Computed values

Q: What does HSE06 hybrid DFT give for In4SiO8 (C2/m) (on the lattice of Y4SiO8)?
A: The calculated E_g is 2.38 eV.

Task: estimate the GFN1-xTB (tight binding) result for orthorhombic TaW3S4Se4 (No. 44) ((010) in-plane biaxial strain of -0.8%).
Answer: calculated E_g 0.00 eV

Task: estimate the BLYP result for tetragonal HgZn3Se4 (No. 115).
Answer: Debye temperature from elastic constants 206.8 K

Q: What does rVV10 give for monoclinic C2N4O4S3 (No. 15)?
A: The average volume per atom is 14.8 Å³ per atom.
In the lab, C2N4O4S3 (C2/c) shows a volume of 15.61 Å³/atom (293 K, diffraction).

Task: estimate the r2SCAN meta-GGA result for rhombohedral ScInGaAlS6 (No. 146).
Answer: bulk modulus B_0 73 GPa

Task: estimate the HSE06+D3 result for triclinic C4H5BrN2O (No. 2) ((001) in-plane biaxial strain of -3%).
Answer: unit cell dimension a 5.954 Å, unit cell dimension b 6.831 Å, cell length c 7.864 Å, ρ_calc 2.047 g/cm³, average nearest-neighbor distance 1.224 Å and shortest C–X distance (X in the first shell) 1.087 Å

Task: estimate the TASK result for cubic TaCoSi (No. 216).
Answer: median optical transition energy E_med 3.739 eV

Task: estimate the r2SCAN meta-GGA result for rhombohedral Hf2Ti2NbN5 (No. 166) ((0001) in-plane biaxial strain of -1.2%).
Answer: (0001) out-of-plane strain 0.948 %